{"formula": "tetragonal Ag4Ga", "sg": "I-42m", "xc": "PET-OMat-S (machine-learned potential)", "V/N [Å³ per atom]": 19}
{"formula": "rhombohedral MgGa2GeO6", "sg": "R3", "xc": "PBEsol", "heat of formation [eV atom⁻¹]": -2.1}
{"formula": "orthorhombic ZrCrSb", "sg": "Pnma", "xc": "r2SCAN+rVV10", "largest atomic spin magnetic moment [μB]": 3.399}
{"formula": "zinc blende CdS", "sg": "F-43m", "case": "shear strain of +0.75% between the [110] and [001] directions", "xc": "PBEsol", "hole effective mass mh* harmonically averaged over directions [m_0]": 0.272, "strain energy Es [meV/atom]": 0.115, "tangential stress [GPa]": 0.198, "measured": "unstrained CdS (wurtzite, zincblende): hole mass = 0.8 m_e (300 K)"}
{"formula": "PrMnSi", "sg": "P4/nmm", "xc": "r²SCAN", "remark": "4f moments left out", "DOS near EF (about ±0.2 eV) [states/eV per atom]": 0.728, "spin polarization P close to the Fermi level [%]": -73.45, "largest atomic spin magnetic moment [μB]": 2.250, "measured": "PrMnSi (Pmmn): ordered moment = 2.86 μB (for Mn, 2 K, neutron powder diffraction)"}
{"formula": "RuNiCu", "sg": "Imm2", "case": "+2.4% uniaxial strain along [010]", "xc": "WC", "DOS near EF (about ±0.2 eV) [states/eV per atom]": 1.574, "average band velocity magnitude at EF [10⁵ m/s]": 2.049}
{"formula": "triclinic C20H10N2", "sg": "P-1", "xc": "LDA", "calculated Eg [eV]": 0.9}
{"formula": "C2F6Se", "sg": "P21/m", "case": "at 3 GPa", "xc": "GW (G0W0 from r2SCAN)", "calculated Eg (direct) [eV]": 6.246}